## Ca2MgO3 (space group P-3m1, #164)
DFT (PBEsol) results
remark: without LO-TO splitting
top optical phonon: 555 cm-1

## Cs4Sn4Br5Cl7 (space group Pm)
AM05 results
volume: 35.7 Å³/atom

## SrCa2LiN (space group P4/mmm, #123)
HSE06 hybrid DFT results
remark: doubtful: it includes the strain energy of another functional's geometry
energy of formation: -0.30 eV/atom

## NaIn2SbTe2 (space group I-4m2, #119)
r2SCAN meta-GGA results
energy of formation: -0.56 eV/atom

## La4Y2O9 (space group P-3m1, #164)
r2SCAN meta-GGA results
remark: without LO-TO splitting
top optical phonon: 566 cm-1

## Ca3AlO (space group Pm-3m), +1% uniaxial strain along [110]
r2SCAN meta-GGA results
lowest optical phonon at the zone centre (negative if imaginary): 148.0 cm⁻¹

## thallium cobalt trichloride (space group P63/mmc, #194), -0.8% equibiaxial strain in (10-10)
TM results
net moment: 0.58 μB/atom

## Ba2N2Te (space group C2/m, #12)
MACE-MPA-0 (machine-learned potential) results
energy of formation: -1.01 eV/atom

## full-Heusler CrCo2Al, +1% equibiaxial strain in (001)
rSCAN results
density of states within about 0.2 eV of the Fermi level: 0.666 states/eV per atom
mean Fermi velocity: 1.929 10⁵ m/s
spin polarisation near the Fermi level: 88.47 %
largest spin moment on one atom: 1.678 μB

## lithium potassium sulfate (space group F-43m, #216)
vdW-DF2 results
energy of formation: -2.00 eV/atom

## ordered Al0.5In0.5O (space group I4mm, #107), +2% [110] uniaxial strain
r²SCAN+D4 results
energy relative to the unstrained cell: 4.923 meV/atom
uniaxial stress, positive in tension: 5.356 GPa

## Pb3Sb2S4Te2 (space group R-3m)
DFT-LDA results
elastic constant C44: 34.66 GPa
Poisson's ratio (Hill average): 0.251

## Sn3PbSi2 (space group Imm2)
DFT (PBEsol) results
remark: without LO-TO splitting
top optical phonon: 317 cm-1

## KCaSb (space group P4/nmm)
rVV10 results
energy of formation: -0.83 eV/atom

## LiCa2AgI6 (space group R3, #146)
PET-MAD-S 1.6 (machine-learned potential) results
elastic constant C44: 9.84 GPa
Poisson's ratio (Hill average): 0.319
longitudinal speed of sound in a polycrystal: 2.761 km/s
transverse speed of sound in a polycrystal: 1.425 km/s
elastic Debye temperature: 143.9 K

## Ca2Sn2SiP (space group P4mm)
PET-MAD-S 1.6 (machine-learned potential) results
volume: 26.6 Å³/atom

## BaSrCa2N8 (space group P2, #3)
HSE06 hybrid DFT results
energy of formation: -0.32 eV/atom

## CaIn2PbBr6 (space group R3, #146)
DFT (PBEsol) results
remark: doubtful
mean electron mass: 1.31 m_e

## CoI3 (space group R-3)
r²SCAN+rVV10 results
theoretical smallest direct gap: 1.094 eV

## BeHgMgSe3 (space group Imm2, #44)
PET-OMat-S (machine-learned potential) results
shear modulus (Hill average): 19.85 GPa
Young's modulus (Hill average): 52.76 GPa
Poisson's ratio (Hill average): 0.329
longitudinal speed of sound in a polycrystal: 3.833 km/s
transverse speed of sound in a polycrystal: 1.934 km/s
elastic Debye temperature: 222.1 K

## MgAgGaSe3 (space group Cm)
r2SCAN meta-GGA results
energy of formation: -0.82 eV/atom

## Ca2CN2I2 (space group C2/m, #12)
DFT (PBEsol) results
lowest optical phonon at the zone centre (negative if imaginary): 50.76 cm⁻¹
mean lattice thermal conductivity at 300 K: 2.574 W/(m K)
mean lattice thermal conductivity at 300 K with a single isotope of each element: 2.576 W/(m K)
mean electronic relative permittivity: 3.710
long-wavelength refractive index (mean over directions): 1.926

## chalcopyrite copper gallium diselenide (space group I-42d, #122)
HISS results
theoretical smallest direct gap: 1.966 eV
measured: band gap 1.6 eV

## HfTeSe (space group C2/m, #12)
r²SCAN+D3(BJ) results
energy of mixing from HfSe2 and HfTe2 in the P-3m1 structure: 4.186 meV/atom

## CdPtSn (space group F-43m, #216)
DFT (PBEsol) results
density of states within about 0.2 eV of the Fermi level: 0.399 states/eV per atom
mean Fermi velocity: 10.53 10⁵ m/s
shear modulus (Hill average): 25.79 GPa
Young's modulus (Hill average): 71.71 GPa
elastic constant C11: 140.1 GPa
elastic constant C12: 93.07 GPa

## ordered Sr0.5Ca0.5Br (space group R-3m, #166)
DFT (PBEsol) results
remark: without LO-TO splitting
top optical phonon: 161 cm-1

## 4H-SiC (space group P63mc), -1.5% biaxial strain in the (11-20) plane
r2SCAN meta-GGA results
volume: 10.1 Å³/atom
measured: unstrained SiC (R3m): volume 10.33 Å³/atom (diffraction)

## A15 V3Ir, -3% [001] uniaxial strain
BEEF-vdW results
volume: 13.5 Å³/atom
measured: unstrained V3Ir (Pm-3n): volume 13.70 Å³/atom (diffraction)

## EuMn2P2 (space group P-3m1, #164), at the lattice parameters of EuMn2As2
DFT (PBEsol) results
density of states within about 0.2 eV of the Fermi level: 1.025 states/eV per atom
spin polarisation near the Fermi level: 37.94 %
largest spin moment on one atom: 6.666 μB

## Cs2PbBr4 (space group C2/m, #12)
DFT-LDA results
remark: doubtful: it includes the strain energy of another functional's geometry
energy of formation: -1.66 eV/atom

## CaAu2AgZn2 (space group P-3m1, #164), -1% equibiaxial strain in (0001)
HSE06 hybrid DFT results
remark: doubtful
energy relative to the unstrained cell: 2.010 meV/atom

## B2AsSb (space group P-4m2, #115)
r2SCAN meta-GGA results
remark: without LO-TO splitting
top optical phonon: 680 cm-1